CdMg7S6Se2 [P3m1, trigonal] / DFT-PBEsol / volume: 23.7 Å³ per atom
C10H6Br2AgI4N2 [P-1, triclinic] / r²SCAN+D3(BJ) / volume: 18.3 Å³ per atom
MnFe2Ni [P4/mmm, tetragonal], +0.8% biaxial strain parallel to (001) / DFT-PBEsol (remark: doubtful) / volume: 10.6 Å³ per atom
Cu3AsSe4 [Pmn21, orthorhombic] / DFT-PBEsol / volume: 21.0 Å³ per atom
Cd2ZnS2Te [P3m1, trigonal], under uniaxial strain of -1.5% in the [1-100] direction / DFT (LDA) / volume: 24.4 Å³ per atom
Ag2Al [Cmmm], -1% uniaxial strain along [010] / DFT (r2SCAN) / volume: 16.4 Å³ per atom
palladium diselenide (PdSe2) [P21/c, monoclinic], -2% biaxial strain parallel to (010) / optB88-vdW / volume: 21.7 Å³ per atom [experiment: unstrained PdSe2 (Pbca): volume = 21.20 Å³/atom (diffraction)]
niobium diarsenide (NbAs2) [C2/m, monoclinic], relaxed from C2 / DFT (r2SCAN) / volume: 18.2 Å³ per atom [experiment: volume = 18.01 Å³/atom (295 K, diffraction)]
Sn2Si5C [I-4], +3.6% biaxial strain in the (001) plane / DFT (r2SCAN) / volume: 20.6 Å³ per atom
trimanganese silicide (Mn3Si) [Pm-3n, cubic], under 6 GPa / HISS (remark: doubtful) / volume: 14.8 Å³ per atom [experiment: Mn3Si (Fm-3m) at ambient pressure: volume = 11.71 Å³/atom (diffraction)]
RuRhCo2Al4 [I4/mmm] / SevenNet-l3i5 (machine-learned potential) / volume: 12.6 Å³ per atom
PbCdSn2Se4 [Cmmm] / PET-MAD-S 1.6 (machine-learned potential) / volume: 26.7 Å³ per atom